Simulation summary

Compound & Method & Volume [Å³/atom] & measured \\
\hline
Nowotny–Juza lithium zinc nitride & r²SCAN & 9.6 & volume 9.67 Å³/atom (diffraction) \\